Simulation summary

We ran SevenNet-0 (machine-learned potential) on La2FeAlO6 in I4/m (remark: not the ground state) and found that its atomic volume is 11.8 Å^3/atom.

We ran r2SCAN+SOC on VW2 in I4/mmm and found that its atomic volume is 14.9 Å^3/atom.

When PbSnSe2 in P4/mmm is calculated with DFT-HSE06, the atomic volume is 28.3 Å^3/atom.

When SnGe3O8 in R-3 is calculated with DFT-r2SCAN, the atomic volume is 9.2 Å^3/atom.

We ran BEEF-vdW on MnFe2Co in R-3m and found that its atomic volume is 12.0 Å^3/atom.

When KLaPbF6 in P3 is calculated with r2SCANh, the atomic volume is 15.5 Å^3/atom.

We ran HSE12 on Cs2WO4 in I-42m and found that its atomic volume is 33.3 Å^3/atom.

When InAl4Sb5 in I-4m2 (-2.4% biaxial strain in the (001) plane) is calculated with DFT (LDA), the atomic volume is 28.6 Å^3/atom.

We ran DFT-HSE06 on Be4SO3 in P-43m and found that its atomic volume is 8.5 Å^3/atom.

We ran HSE12 on RuRhPtAl3 in Amm2 (+1.5% biaxial strain in the (001) plane) and found that its atomic volume is 13.6 Å^3/atom.

When AgAuSn8 in C222 (+2% biaxial strain in the (100) plane) is calculated with optB88-vdW, the atomic volume is 27.1 Å^3/atom.

We ran DFT-PBEsol on Ba3Mg2As4 in C2/m (at 3 GPa) and found that its atomic volume is 27.0 Å^3/atom.

When ZrVB4 in P6/mmm (2 + 2 superlattice) is calculated with PET-MAD-S 1.6 (machine-learned potential), the atomic volume is 9.0 Å^3/atom.

We ran optPBE-vdW on GeO in Imm2 (at 4 GPa) and found that its atomic volume is 16.6 Å^3/atom.

When LiTlGeF6 in P312 is calculated with DFT (LDA), the atomic volume is 14.4 Å^3/atom.

When Zr2Ti2GeSi in P4mm is calculated with AM05, the atomic volume is 17.4 Å^3/atom.

When GeHf2SiSb2 in P-4m2 is calculated with DFT-HSE06, the atomic volume is 20.2 Å^3/atom.

We ran HSE12s on Pd2Ni4ZnCd5 in I4/mmm (at 6 GPa) and found that its atomic volume is 14.4 Å^3/atom.

When Ti3VC2Ga2 in P3m1 is calculated with r2SCAN+rVV10, the atomic volume is 13.0 Å^3/atom.

We ran DFT-PBEsol on Zn7Al in Fm-3m and found that its atomic volume is 14.5 Å^3/atom.

We ran DFT-PBEsol on cubic HgTe in F-43m (-0.5% uniaxial strain along [110]) and found that its atomic volume is 34.6 Å^3/atom. In the lab, unstrained HgTe (F-43m) shows a volume of 33.70 Å³/atom (diffraction).

We ran AM05 on HfSiCSn in R3m and found that its atomic volume is 18.3 Å^3/atom.

When WSe3 in Imma is calculated with DFT-PBEsol, the atomic volume is 22.4 Å^3/atom.

We ran DFT-r2SCAN on TiZrNi2 in Amm2 and found that its atomic volume is 15.1 Å^3/atom.

When Pd3Al in Pm-3m is calculated with mBEEF, the atomic volume is 14.2 Å^3/atom.

We ran DFT-PBEsol on LaIn2NC2 in P-3m1 and found that its atomic volume is 14.9 Å^3/atom.

We ran PET-OMat-S (machine-learned potential) on TaW3CN3 in Pmm2 and found that its atomic volume is 10.6 Å^3/atom.

When Sc4ZrCu in P4/mmm is calculated with vdW-DF2, the atomic volume is 22.7 Å^3/atom.

We ran rev-vdW-DF2 on Li2TiN2 in P-3m1 (+2.4% uniaxial strain along [1-100]) and found that its atomic volume is 9.0 Å^3/atom.

We ran DFT (LDA) on MgGeO3 in P2_1/m (+3.6% biaxial strain in the (001) plane) and found that its atomic volume is 12.1 Å^3/atom. Measurements on unstrained MgGeO3 (C2/c) find a volume of 10.88 Å³/atom (293 K, diffraction).

When MgCdGe2P4 in I-4 is calculated with DFT-r2SCAN, the atomic volume is 22.2 Å^3/atom.

When Ti2MoAl2 in C2/m is calculated with MS0, the atomic volume is 16.0 Å^3/atom.